formula & space group & system & functional & remark & calculated band gap [eV] & lab value \\
\hline
C20H14N4 & P-1 & - & CAM-B3LYP & - & 5.4 & - \\
W₂S₃Te & - & ultrathin sheet & evGW0@r2SCAN & - & 2.6 & - \\
tricalcium tungstate (Ca₃WO₆) & Fm3̄m & at p = 3 GPa & AM05 & - & 2.8 & Ca3WO6 (P21/c) at ambient pressure: band gap 3.6 eV (powder, diffuse reflectance) \\
Ag₆SO₆ & R3̄ & - & r2SCAN & - & 0.3 & - \\
brownmillerite Sr₂Fe₂O₅ & Pbcm & +1.6% strain along [010], no Poisson relaxation & r2SCAN+rVV10 & - & 0.0 & Sr2Fe2O5 (Ima2): band gap 2.0 eV (film, optical transmission edge) \\
PrAg₃Sb₂ & P3̄m1 & - & r2SCAN & - & 0.0 & - \\
Ca₃SiO & Pnma & +1% biaxial strain parallel to (010) & HSE06 & - & 0.6 & unstrained Ca3SiO (Pnma): band gap 0.87 eV (powder, diffuse reflectance) \\
rock-salt yttrium monosulphide & Fm3̄m & - & GW (G₀W₀@PBE) & - & 0.0 & band gap 0 eV (a metal, no gap) \\
TiNb₂WCo₂ & I4mm & +1.5% biaxial strain parallel to (001) & HISS & - & 0.0 & - \\
Ag3In4 & C2/m & - & LDA & - & 0.0 & - \\
KNaSr2Cl6 & R3 & +1.5% uniaxial strain along [11-20] & PBEsol & - & 5.2 & - \\
NpCuTe₂ & P2₁/c & - & LDA & - & 0.0 & - \\
C₄H₅N₃Se & P1̄ & at p = 4.5 GPa & HISS & - & 4.4 & - \\
beta-stannous selenide & - & +3% biaxial strain parallel to (001) & HSE06 & - & 0.5 & unstrained SnSe (Pnma): band gap 0.9 eV (approximate) \\
Sc2Ge2O7 & C2/m & at 9 GPa & mTASK & - & 6.5 & - \\
Tl₂Ni₃Se₄ & Fmmm & shear strain of +3.6% between the [010] and [100] directions & PBEsol & doubtful: it relaxed to a cell whose proportions differ from the given one's by over 8% & 0.0 & - \\
PdP₂F₁₂ & P1̄ & fixed PdAs₂F₁₂ cell & HSE06 & - & 3.0 & - \\
In3PAs2 & I-4m2 & - & r2SCAN & - & 0.4 & In3PAs2 (alloy, F-43m): band gap 0.7 eV (0 K, transmission edge and photoluminescence) \\
Ca₂CoAlO₆ & C2/m & - & HSE06 & doubtful: the run may have ended in a false, metastable or unconverged electronic or spin state & 0.0 & - \\
NaLiSc₂S₄ & P3m1 & - & sX-LDA & - & 2.2 & - \\
CsY₂TlTe₄ & P6̄m2 & - & DSH & - & 1.9 & - \\
chalcopyrite silver thioaluminate & - & under biaxial strain of +2% in the (100) plane, other dimensions fixed & BEEF-vdW & - & 1.9 & unstrained AgAlS2 (chalcopyrite, I-42d): band gap 3.13 eV \\
W₂NbSe₆ & Cm & - & mBEEF & - & 0.0 & - \\
SrCaPt₄Sb₄ & P4mm & +3% biaxial strain parallel to (001) & r2SCAN & - & 0.0 & - \\